Simulation summary

Within DFT (PBE), Cd4Hg2S5Te (P3m1) is found to have a formation energy of -0.5 eV per atom.
Within revPBE, a sheet of ReSSe (remark: without LO-TO splitting) is found to have an ω_max(Γ) of 360 1/cm.
AuZn (Fd-3m) (lattice fixed to that of LiZn) was studied in DFT (PBEsol), where its mean NN distance equals 2.614 angstrom and its average Au-site bond length (8 nearest neighbors) equals 2.614 angstrom.
Within DFT (PBE), BaLi2Se2 (I4/mmm) (remark: doubtful) is found to have an average electron effective mass of 0.46 mₑ.
Within DFT (PBEsol), Ga5As4Sb (I-4m2) is found to have a formation energy of -0.3 eV per atom.
ordered KCuCl1.5Br1.5 (Cm) was studied in DFT (PBEsol), where its formation energy equals -1.1 eV per atom.
ZnSiN2 (R3m) (under biaxial strain of +1.5% in the (0001) plane, other dimensions fixed) was studied in MACE-MPA-0 (machine-learned potential), where its lowest zone-center optical phonon frequency (negative if imaginary) equals 156.0 1/cm.
SnGeO2 (Cm) was studied in GW (G0W0 from PBE), where its calculated VBM–CBM gap equals 2.0 eV.
MgSnN2 (P3m1) was studied in PET-OMat-S+D3(BJ) (machine-learned potential) (remark: without LO-TO splitting), where its ω_max(Γ) equals 646 1/cm.
rutile SnO2 (+1% (001) biaxial strain) was studied in PET-MAD-S 1.6 (machine-learned potential), where its volume per atom equals 12 Å³ per atom. Experiment gives unstrained SnO2 (P42/mnm) a volume of 11.97 Å³/atom (diffraction).
Ge2SbGaTe5 (P3m1) (under biaxial strain of +1.5% in the (0001) plane, other dimensions fixed) was studied in rev-vdW-DF2, where its N(E) within ~0.2 eV of EF equals 0.283 states/eV per atom, its strain-induced change in total energy equals 3.655 meV per atom and its average in-plane stress (tensile positive) equals 1.378 GPa.
Within DFT (r2SCAN), Fe3NiB2 (Fmm2) (+2% (001) biaxial strain) is found to have a magnetization M of 1.2 μB/atom.
Within DFT (PBEsol), Na2MnCoAs2 (P-4m2) (+0.8% (110) biaxial strain) (remark: doubtful) is found to have a N(E) within ~0.2 eV of EF of 0.658 states/eV per atom, a spin polarisation in the vicinity of the Fermi level of -1.27 %, a maximum spin magnetic moment on a single atom of 2.399 μB, a strain-induced change in total energy of 0.657 meV per atom and an average in-plane stress (tensile positive) of 0.795 GPa.
Within MACE-MPA-0 (machine-learned potential), LiBSe2 (P3m1) (-1.5% (0001) biaxial strain) (remark: without LO-TO splitting) is found to have an ω_max(Γ) of 657 1/cm.
InAl2N3 (Cmc21) (-2% biaxial strain in the (001) plane) was studied in GLLB-SC, where its average electron effective mass equals 0.29 mₑ.
VNbSe4 (P-6m2) was studied in DFT-LDA, where its magnetization M equals 0.1 μB/atom.
Within vdW-DF-C09, Ba2ZrPbO6 (P4/mmm) (-0.5% biaxial strain in the (110) plane) is found to have an average electron effective mass of 0.28 mₑ.
Within HSE06@PBE, Al4O5 (Cmcm) (external pressure of 7.5 GPa) is found to have a calculated lowest direct bandgap of 1.605 eV.
Sn2Si5Ge7 (Imm2) (Imm2 order with 29% unlike pairs) was studied in DFT (PBEsol), where its formation energy equals 0.0 eV per atom.
Within PBEsol+D3, ordered Mg0.25Cd0.25Zn0.5O (Pm) is found to have a volume per atom of 13 Å³ per atom.
Within r²SCAN+D3(BJ), ordered W0.25Mo0.75S0.5Se1.5 (Cm) is found to have a harmonic mean of the directional hole effective masses of 0.911 mₑ.
Within PBE+U, ordered SrHf0.5Ti0.5O3 (P4/m) is found to have a harmonic mean of the directional hole effective masses of 1.221 mₑ.
Zn3PbSSe2Te (Pm) was studied in PET-OMAD-S (machine-learned potential), where its lowest zone-center optical phonon frequency (negative if imaginary) equals 33.58 1/cm.
Within MS2, Sc2InN3 (P-3m1) (external pressure of 3 GPa) is found to have a volume per atom of 12 Å³ per atom.